C26H12Br4GaS14 (P21/m): calculated and measured properties

### Volume
| source | value | notes |
|---|---|---|
| HSE06+D3(BJ) | 15.57 Å³/atom | calculated |
| r²SCAN+D3(BJ) | 15.84 Å³/atom | calculated |
| rVV10 | 15.76 Å³/atom | calculated |
| expt. | 16.26 Å³/atom | 298 K, diffraction |